DFT results

| Formula | Symmetry | lab value | Method | Volume [Å³/atom] |
|---|---|---|---|---|
| ScTi5 | P-62m | - | r2SCAN | 18.3 |
| La2Cu4AlGe3 | No. 115 | - | r2SCAN | 18.1 |
| Ho5Ni2Sb | No. 140 | volume 23.85 Å³/atom (diffraction) | r2SCAN | 23.6 |
| TiNiAg | No. 107 | - | r2SCAN | 14.5 |
| VPd15In4 | No. 123 | - | r2SCAN | 15.7 |
| NbNi5 | Cmmm | - | r2SCAN | 11.5 |
| K4LiPa3Te8 | R-3m | - | r2SCAN+rVV10 | 35.4 |
| Ba3Au2Zn2P4 | No. 164 | - | r2SCAN | 24.4 |
| ordered Hf0.5Ti0.5Fe | No. 63 | - | r2SCAN | 14.0 |
| ZnSiTeO6 | P-31c | - | r2SCAN | 10.2 |
| CsCdAsO4 | No. 11 | - | r2SCAN | 18.2 |
| Y3MnO7 | No. 20 | - | r2SCAN+U | 12.6 |